{"formula": "Sn3SiGe4", "sg": "P-43m", "xc": "rev-vdW-DF2", "remark": "doubtful", "D(E) averaged from about 0.2 eV below to about 0.2 eV above EF [states/eV per atom]": 0.039}
{"formula": "ReTiS₃Se", "case": "atomically thin sheet", "xc": "PBE", "D(E) averaged from about 0.2 eV below to about 0.2 eV above EF [states/eV per atom]": 0.317}
{"formula": "ordered InP₀.₂₅As₀.₂₅Sb₀.₅", "sg": "R3m", "xc": "PBEsol", "remark": "doubtful", "D(E) averaged from about 0.2 eV below to about 0.2 eV above EF [states/eV per atom]": 0.045}
{"formula": "TaSbSe₅", "sg": "I4mm", "xc": "r²SCAN", "D(E) averaged from about 0.2 eV below to about 0.2 eV above EF [states/eV per atom]": 0.424}
{"formula": "Ti2CoAl", "sg": "P4/mmm", "xc": "BLYP", "D(E) averaged from about 0.2 eV below to about 0.2 eV above EF [states/eV per atom]": 1.269, "Fermi-surface average of vF [10⁵ m/s]": 2.530}
{"formula": "Zr₄C₃N", "sg": "R3̄m", "xc": "SCAN", "D(E) averaged from about 0.2 eV below to about 0.2 eV above EF [states/eV per atom]": 0.154}
{"formula": "HgCu₃C", "sg": "Pm3̄m", "xc": "revPBE", "D(E) averaged from about 0.2 eV below to about 0.2 eV above EF [states/eV per atom]": 0.309}
{"formula": "Al₅W₂Ta₃", "sg": "P4/mmm", "case": "in the Ta₃W₂Ru₅ lattice", "xc": "LDA", "D(E) averaged from about 0.2 eV below to about 0.2 eV above EF [states/eV per atom]": 0.796}
{"formula": "Rb2MoCl6", "sg": "Fm-3m", "xc": "PBEsol", "D(E) averaged from about 0.2 eV below to about 0.2 eV above EF [states/eV per atom]": 0.604, "spin polarization near the Fermi level [%]": 100, "maximum site-projected spin moment [Bohr magnetons]": 1.559}
{"formula": "Ta", "sg": "Fm3̄m", "xc": "optB88-vdW", "D(E) averaged from about 0.2 eV below to about 0.2 eV above EF [states/eV per atom]": 1.252, "Fermi-surface average of vF [10⁵ m/s]": 5.535}
{"formula": "rocksalt CdTe", "sg": "Fm3̄m", "case": "uniaxially strained by -1.5% along [110]", "xc": "r²SCAN", "D(E) averaged from about 0.2 eV below to about 0.2 eV above EF [states/eV per atom]": 0.336, "Fermi-surface average of vF [10⁵ m/s]": 5.115, "strain energy per atom [meV atom⁻¹]": 1.085, "axial stress under uniaxial loading (tensile positive) [GPa]": -0.814}
{"formula": "AlNiCo", "sg": "Cm", "case": "-2% (001) biaxial strain", "xc": "PBE", "D(E) averaged from about 0.2 eV below to about 0.2 eV above EF [states/eV per atom]": 0.945, "spin polarization near the Fermi level [%]": -35.08, "maximum site-projected spin moment [Bohr magnetons]": 0.691, "strain energy per atom [meV atom⁻¹]": 7.845, "mean in-plane stress σ∥ (positive = tensile) [GPa]": -5.100}
{"formula": "Os6Al2C", "sg": "P4/mmm", "case": "on the lattice of Fe6Al2C", "xc": "r²SCAN", "D(E) averaged from about 0.2 eV below to about 0.2 eV above EF [states/eV per atom]": 0.625}
{"formula": "SbBP₂", "sg": "P3m1", "xc": "LDA", "D(E) averaged from about 0.2 eV below to about 0.2 eV above EF [states/eV per atom]": 0.244, "Fermi-surface average of vF [10⁵ m/s]": 11.88}
{"formula": "Sn₂CuAg", "sg": "P3̄m1", "xc": "PBE", "D(E) averaged from about 0.2 eV below to about 0.2 eV above EF [states/eV per atom]": 0.361, "Fermi-surface average of vF [10⁵ m/s]": 10.23, "direction-averaged ωp [eV]": 7.313, "free-carrier plasma energy in the ab plane [eV]": 7.831, "ωp ∥ c [eV]": 6.149, "direction-averaged resistivity scaling figure of merit (ρ0λ) [10⁻¹⁶ Ω m²]": 10.29}
{"formula": "TiGe₂TaO₆", "sg": "P4/mmm", "case": "in the AlGe₂TaO₆ lattice", "xc": "PBEsol", "D(E) averaged from about 0.2 eV below to about 0.2 eV above EF [states/eV per atom]": 0.338}
{"formula": "LaFe3Si2", "sg": "P6/mmm", "xc": "PBEsol", "remark": "doubtful", "D(E) averaged from about 0.2 eV below to about 0.2 eV above EF [states/eV per atom]": 1.075}
{"formula": "Ti₂YLuO₆", "sg": "P4/mmm", "xc": "r²SCAN", "D(E) averaged from about 0.2 eV below to about 0.2 eV above EF [states/eV per atom]": 0.390}
{"formula": "Co₃Ge₂Se₂", "sg": "R3̄m", "case": "uniaxially strained by -2.4% along [0001]", "xc": "PBEsol", "D(E) averaged from about 0.2 eV below to about 0.2 eV above EF [states/eV per atom]": 0.663, "strain energy per atom [meV atom⁻¹]": 5.131, "axial stress under uniaxial loading (tensile positive) [GPa]": -4.962}
{"formula": "GeSi₃C", "sg": "R3m", "case": "+3.6% biaxial (0001) strain at constant perpendicular cell length", "xc": "PBE", "D(E) averaged from about 0.2 eV below to about 0.2 eV above EF [states/eV per atom]": 0.065, "strain energy per atom [meV atom⁻¹]": 26.90, "mean in-plane stress σ∥ (positive = tensile) [GPa]": 6.791}
{"formula": "ZrTiCN", "sg": "P4/mmm", "xc": "LDA", "D(E) averaged from about 0.2 eV below to about 0.2 eV above EF [states/eV per atom]": 0.321, "Fermi-surface average of vF [10⁵ m/s]": 6.185}
{"formula": "SrRuO3", "sg": "I4/mcm", "xc": "AM05", "D(E) averaged from about 0.2 eV below to about 0.2 eV above EF [states/eV per atom]": 0.594, "spin polarization near the Fermi level [%]": -16.32, "maximum site-projected spin moment [Bohr magnetons]": 1.046, "expt.": "SrRuO3 (Pnma): ordered moment 1.4 μB (for Ru, neutron powder diffraction)"}
{"formula": "VSiC2", "sg": "P3m1", "case": "+0.8% biaxial strain in the (0001) plane", "xc": "PBEsol", "D(E) averaged from about 0.2 eV below to about 0.2 eV above EF [states/eV per atom]": 0.404, "strain energy per atom [meV atom⁻¹]": 1.574, "mean in-plane stress σ∥ (positive = tensile) [GPa]": 3.132}
{"formula": "Cu₂LuSi₂", "sg": "I4/mmm", "case": "in the CaCu₂Si₂ lattice", "xc": "PBE+SOC", "D(E) averaged from about 0.2 eV below to about 0.2 eV above EF [states/eV per atom]": 0.240}
{"formula": "VWS₄", "sg": "P6̄m2", "case": "-0.5% (0001) biaxial strain", "xc": "PBE+D3(BJ)", "D(E) averaged from about 0.2 eV below to about 0.2 eV above EF [states/eV per atom]": 0.312, "spin polarization near the Fermi level [%]": -34.84, "maximum site-projected spin moment [Bohr magnetons]": 0.605}
{"formula": "CoGeH₃", "sg": "Cmcm", "case": "at 4 GPa", "xc": "LDA", "D(E) averaged from about 0.2 eV below to about 0.2 eV above EF [states/eV per atom]": 0.280}
{"formula": "GaSbSe₂Te", "case": "atomically thin sheet", "xc": "PBEsol", "D(E) averaged from about 0.2 eV below to about 0.2 eV above EF [states/eV per atom]": 0.341}
{"formula": "GaBiPbTe₄", "sg": "I4̄m2", "xc": "r²SCAN", "remark": "doubtful", "D(E) averaged from about 0.2 eV below to about 0.2 eV above EF [states/eV per atom]": 0.276}
{"formula": "FeNiB2", "sg": "Pmc21", "xc": "PBE", "remark": "doubtful", "D(E) averaged from about 0.2 eV below to about 0.2 eV above EF [states/eV per atom]": 0.276}
{"formula": "SnAlMn₆C₂", "sg": "P4/mmm", "xc": "LDA", "D(E) averaged from about 0.2 eV below to about 0.2 eV above EF [states/eV per atom]": 0.765, "spin polarization near the Fermi level [%]": -37.36, "maximum site-projected spin moment [Bohr magnetons]": 1.107}
{"formula": "SnSi₂", "sg": "Fm3̄m", "xc": "PBE", "D(E) averaged from about 0.2 eV below to about 0.2 eV above EF [states/eV per atom]": 0.608, "Fermi-surface average of vF [10⁵ m/s]": 10.64, "relative energy vs. the Imm2 polymorph [meV atom⁻¹]": 620.0}
{"formula": "NbTaSi2", "sg": "Pmm2", "xc": "PBEsol", "D(E) averaged from about 0.2 eV below to about 0.2 eV above EF [states/eV per atom]": 0.378, "Fermi-surface average of vF [10⁵ m/s]": 6.389}